DFT results

CuSbPCl (P3m1, no. 156), -2.25% biaxial strain parallel to (0001) by PET-MAD-S 1.6+D3(BJ) (machine-learned potential) => mean atomic volume 20.2 Å³/atom
B2 MgAg (Pm-3m, no. 221) by AM05 => mean atomic volume 17.9 Å³/atom [expt.: volume = 18.16 Å³/atom (diffraction)]